Calculated properties

| Compound | Space group | Case | Functional | Remark | Result | experiment |
|---|---|---|---|---|---|---|
| orthorhombic tridymite (O2Si) | #20 | - | GGA-PBEsol | without LO-TO splitting | highest-frequency Γ mode without LO–TO splitting 1240 1/cm | O2Si (P42/mnm): highest zone-centre phonon 966.2 cm⁻¹ (Raman) |
| orthorhombic ordered SnS1.5Se0.5 | #44 | - | GGA-PBEsol | - | heat of formation -0.42 eV atom⁻¹ | - |
| Be8MnZn4 | I4/mmm | - | GGA-PBE | - | magnetization M 0.19 μB per atom | - |
| Ca2Cl6Zn | - | 2D sheet | GGA-PBEsol | - | conduction band minimum below the vacuum level 3.69 eV | - |
| orthorhombic Cu4Fe3In | #47 | cell parameters taken from Fe3Rh4In | LDA | - | density of states at the Fermi energy 1.011 states/eV per atom; spin polarization near E_F -67.51 %; maximum local spin moment 2.680 μB | - |
| tetragonal AuMgPd6 | #123 | biaxial ε_∥ = +3%, (110) plane | GGA-PBEsol | - | cell volume per atom 15.5 Å³/atom | - |
| rhombohedral C5PbSi4 | #160 | biaxial ε_∥ = -3.6%, (0001) plane | PET-OMat-S (machine-learned potential) | - | energy difference ΔE with respect to the unstrained lattice 43.85 meV atom⁻¹; direction-averaged in-plane stress σ_ip (positive for tension) -17.69 GPa | - |
| Br2Mg | - | 2D sheet | HSE06@PBE | - | calculated E_g^dir 6.066 eV | - |
| orthorhombic AsF8Ta | #65 | at a pressure of 1 GPa | PBE+D3(BJ) | doubtful | orientationally averaged effective hole mass (harmonic average) 2.484 m_e | - |
| monoclinic Ge4PdPt3 | #6 | - | PET-OMat-S (machine-learned potential) | - | heat of formation -0.47 eV atom⁻¹ | - |
| rhombohedral KSe2Ti | #160 | - | AM05 | - | density of states N(E) averaged over approximately E_F ± 0.2 eV 0.581 states/eV per atom; Fermi velocity averaged over the Fermi surface 2.372 10⁵ m/s; spin polarization near E_F 26.05 %; maximum local spin moment 0.534 μB | - |
| hexagonal GaO3Sc | #194 | uniaxially strained by +1% along [0001] | MACE-MPA-0 (machine-learned potential) | - | energy difference ΔE with respect to the unstrained lattice 0.558 meV atom⁻¹; uniaxial stress (tension positive) 1.565 GPa | - |